{"formula": "TiBiFe2O6", "sg": "R3", "case": "+3% biaxial strain in the (0001) plane, other dimensions held", "xc": "DFT-PBEsol", "maximum local spin moment [μB]": 3.610, "average in-plane stress (tensile positive) [GPa]": 10.58}
{"formula": "cesium manganese fluoride CsMnF4", "sg": "No. 85", "xc": "DFT-r2SCAN", "maximum local spin moment [μB]": 3.790, "experimental value": "ordered moment 4 μB (for Mn, 2.2 K, neutron powder diffraction)"}
{"formula": "Ca3NiRhO6", "sg": "R-3c", "xc": "PBE+U", "maximum local spin moment [μB]": 1.750}
{"formula": "barium lanthanum manganese oxide Ba2La2MnO6", "sg": "No. 139", "xc": "vdW-DF-C09", "maximum local spin moment [μB]": 3.399}
{"formula": "VP2O7", "sg": "No. 4", "case": "+2.4% (100) biaxial strain", "xc": "PBEsol+U", "maximum local spin moment [μB]": 1.023}
{"formula": "lead iron titanium oxide PbFe2TiO6", "sg": "No. 146", "xc": "DFT-PBE", "maximum local spin moment [μB]": 3.897}
{"formula": "pyrochlore Lu2V2O7", "xc": "PBE+U", "maximum local spin moment [μB]": 1.030, "experimental value": "ordered moment 0.97 μB (powder, for V, 5 K, SQUID saturation moment per V)"}
{"formula": "NaVO2", "sg": "C2/m", "case": "on the lattice of NaCrO2", "xc": "DFT-HSE06", "maximum local spin moment [μB]": 1.535, "experimental value": "unstrained NaVO2 (C2/m): ordered moment 0.98 μB (powder, for V)"}
{"formula": "intermetallic GdPtIn4", "sg": "No. 51", "xc": "PBE+U", "maximum local spin moment [μB]": 6.960}
{"formula": "SbFeO3", "sg": "No. 161", "case": "magnetic ordering: ferromagnetic", "xc": "LAK", "maximum local spin moment [μB]": 4.198}
{"formula": "CrCo2Cu", "sg": "R-3m", "xc": "DFT-PBE", "maximum local spin moment [μB]": 2.030}
{"formula": "hexagonal strontium manganite", "sg": "No. 194", "xc": "DFT-r2SCAN", "remark": "not the ground state", "maximum local spin moment [μB]": 2.759, "experimental value": "SrMnO3 (Pm-3m): ordered moment 2.6 μB (for Mn, 77 K, neutron diffraction)"}
{"formula": "BaCuVF7", "sg": "C2", "xc": "PBE+U", "maximum local spin moment [μB]": 1.870}
{"formula": "MnNiCl4", "sg": "Cmmm", "xc": "revPBE", "maximum local spin moment [μB]": 4.200}
{"formula": "CoCrO4", "sg": "Cmcm", "case": "+1.6% biaxial strain in the (010) plane", "xc": "DFT-PBE", "maximum local spin moment [μB]": 2.428, "strain energy per atom [meV/atom]": 3.317, "average in-plane stress (tensile positive) [GPa]": 2.629}
{"formula": "CsMnInF6", "sg": "Imma", "xc": "PBE+U", "maximum local spin moment [μB]": 4.670}